Computed values

crystal & symmetry & case & method & result & measured \\
\hline
SrMg$_2$N$_2$ & P$\bar{3}$m1 & - & hybrid DFT (HSE06) & theoretical band gap 2.91 eV & - \\
Rb$_3$OCl & Pnma & - & hybrid DFT (HSE06) & theoretical band gap 2.52 eV & - \\
ErZnAsO & P4/nmm & - & DFT (r2SCAN) & formation energy -2.06 eV per atom & - \\
LaCoSb2 & P4/nmm & - & DFT (r2SCAN) & lead of the lowest order, collinear or not, over parallel spins 23 meV per magnetic atom & - \\
GaSI & Pnnm & - & hybrid DFT (HSE06) & theoretical band gap 1.92 eV & - \\
Be$_2$GeSiN$_4$ & I$\bar{4}$ & - & AFQMC on cohesion (with the RPA's size correction) & cohesive energy by AFQMC 5.50 eV per atom; share of the cohesive energy that comes from correlation 36.5 % & - \\
Mg$_2$SnGeN$_4$ & Pmn2$_1$ & (110) surface plane & DFT (r2SCAN) & surface energy 1.70 J/m² & - \\
Cd5TeSe4 & P3m1 & (11-20) surface & r²SCAN+rVV10 & ionization energy 5.74 eV & - \\
La$_3$ScO$_6$ & Ia$\bar{3}$ & - & DFT (r2SCAN) & volume 16.6 Å³ per atom & - \\
CaNbO$_3$ & Pnma & - & DFT (r2SCAN) & volume 12.2 Å³ per atom & - \\
RbCuO & I4/mmm & - & DFT (r2SCAN) & mean voltage with Li down to 1.5 V 1.61 V; capacity for Li down to 1.5 V 108 mAh/g; change of volume with Li down to 1.5 V -4 %; share of the capacity that fully reducing Cu could supply 100 % & - \\
KCu$_4$S$_3$ & P4/mmm & - & DFT (r2SCAN) & excess of the states just below the Fermi level over those just above 42.1 %; density of states on the side that has fewer 0.31 per eV per atom & - \\
AgInTeSe & Cc & - & r²SCAN+rVV10 & shear modulus 13 GPa; Young's modulus 36 GPa & - \\
molybdenum pentoxide & I$\bar{4}$ & - & r²SCAN+U & shear modulus 56 GPa; Young's modulus 148 GPa & - \\
lithium calcium silicate & I$\bar{4}$2m & - & G0W0@r²SCAN & theoretical excess of the least direct gap over the band gap by G0W0, before the exciton 0.47 eV & - \\
sodium monouranate & Pbca & - & DFT (r2SCAN) & volume 14.3 Å³ per atom & Na2UO4 (Pccn): volume = 14.49 Å³/atom (diffraction) \\